DFT results

1. PdPt2IrSi4 (Pm), neutral silicon monovacancy (V_Si) (site 1 of 4), 32-atom cell: PBE mean outward NN displacement Δr around the defect 0.007 angstrom, maximum atomic displacement in the host lattice 0.112 angstrom
2. ordered Al0.25In0.25Ga0.5As (Pm): PBEsol enthalpy of formation -0.29 eV atom⁻¹
3. PdSn4 (Ccce), (110) surface, 11.2 Å film: r²SCAN electronic density of states near the Fermi level (within about 0.2 eV) 0.370 states/eV per atom
4. CaBrCl (P2/m), (110) surface, 10.6 Å film: r²SCAN γ_surf 0.32 J/m2
5. MoSeTe (P-3m1), atomically thin sheet, 4 layers: PBE+D3(BJ) electron affinity χ 3.71 eV
6. (11-20)-oriented YTlS2 surface (R-3m), 7.9 Å film: r²SCAN electron affinity χ 2.79 eV
7. delta-SnAu: LDA computed energy gap 0.00 eV [experiment: band gap 0 eV (B8_1, a metal, no gap)]
8. (100)-oriented zirconium oxide surface (P42/nmc), 5.4 Å film: PBE0@PBE ionisation energy 6.27 eV
9. (11-20)-oriented Cd3S2Se surface (P-3m1), 7.7 Å film: r²SCAN average nearest-neighbour interatomic distance 2.576 angstrom, slab thickness between the outermost nuclei 6.406 angstrom, minimum interatomic distance 2.536 angstrom
10. (100)-oriented Lu4S5O surface (C2), 9.8 Å film: r²SCAN average nearest-neighbour interatomic distance 2.376 angstrom, slab thickness between the outermost nuclei 8.157 angstrom, minimum interatomic distance 2.123 angstrom
11. breithauptite (nickel antimonide), (11-20) facet, 3.9 Å film: r2SCAN+rVV10 computed energy gap 0.00 eV
12. CuAgCs2O2 (C2/m): MACE-MPA-0 (machine-learned potential) bulk modulus K 18 GPa
13. zinc-blende GaAs (F-43m), Al substituting for Ga, 1 in 16: PBE lattice constant a 5.766 angstrom, average distance from the dopant site to its 4 nearest neighbors 2.484 angstrom, per-atom volume change ΔV/V0 -0.106 %
14. alpha-silicon nitride (P31c): revTPSS (remark: doubtful: it includes the strain energy of another functional's geometry) enthalpy of formation -1.16 eV atom⁻¹ [experiment: formation enthalpy -828.7 kJ/mol, or -1.227 eV/atom (powder, 298.15 K, fluorine combustion calorimetry)]
15. In2TeS (Pmn21), (110) surface, 7.8 Å film: TPSS electron affinity χ 4.56 eV
16. HgCd2S2Se (P3m1), substitutional aluminum on the mercury site (Al_Hg), 1 in 4: PBE computed widest gap in the density of states around EF 0.363 eV, computed ε(lowest unoccupied) − ε(highest occupied) 0.000 eV